First-principles data

| crystal | symmetry | case | experiment | functional | remark | volume [Å³/atom] |
|---|---|---|---|---|---|---|
| CdZn₂Te₃ | I4̄m2 | - | - | vdW-DF-C09 | - | 31.0 |
| perovskite KVF3 | Pm-3m | - | volume = 14.10 Å³/atom (diffraction) | RPBE | not the ground state | 15.6 |
| ScAl₂N₃ | I4̄m2 | - | - | r²SCAN | - | 11.7 |
| rhombohedral Al₄C₃ | - | (0001) plane strained biaxially by +0.5% | unstrained Al4C3 (R-3m): volume = 11.42 Å³/atom (diffraction) | PET-MAD-S 1.6 (machine-learned potential) | - | 11.6 |
| LaGa₆ | Pm3̄m | - | - | MACE-MPA-0 (machine-learned potential) | - | 29.5 |
| RuCuNb2 | P4/mmm | - | - | PBEsol | - | 15.1 |
| TiN | - | - | volume = 9.51 Å³/atom (diffraction) | PBEsol | - | 9.3 |
| Cu₂ScGaO₄ | R3̄m | (2,2) superlattice | - | PBEsol | - | 11.7 |